Simulation summary

r2SCAN+rVV10 gives rhombohedral PtSiCSn in No. 160 (remark: without LO-TO splitting) a top optical phonon of 768 cm⁻¹. DFT (PBE) predicts that trigonal ZrCdCSe in No. 156 (+2% uniaxial strain along [0001]) (remark: without LO-TO splitting) has a top optical phonon of 728 cm⁻¹. SevenNet-l3i5 (machine-learned potential) gives TiMo2NiGe8 in Pm (remark: without LO-TO splitting) a top optical phonon of 249 cm⁻¹. PET-OMat-S (machine-learned potential) predicts that hexagonal FeSe in No. 194 (at 3 GPa) (remark: without LO-TO splitting) has a top optical phonon of 261 cm⁻¹. DFT (PBE) gives Al3ScN4 in P-43m (remark: without LO-TO splitting) a top optical phonon of 699 cm⁻¹. DFT (PBEsol) predicts that tetragonal Zr₂CN in No. 123 (+1.5% uniaxial strain along [001]) (remark: without LO-TO splitting) has a top optical phonon of 526 cm⁻¹. EAM (force field) gives cubic Ag₃Pt in No. 221 (+2.25% biaxial strain in the (001) plane) (remark: without LO-TO splitting) a top optical phonon of 190 cm⁻¹. MACE-MPA-0+D3(BJ) (machine-learned potential) predicts that zinc-blende GaSb in F-43m (+2.4% biaxial strain in the (110) plane) (remark: without LO-TO splitting) has a top optical phonon of 202 cm⁻¹. Experimentally, unstrained GaSb (zinc blende, F-43m) has a highest zone-centre phonon of 225.6 cm⁻¹ (Raman scattering).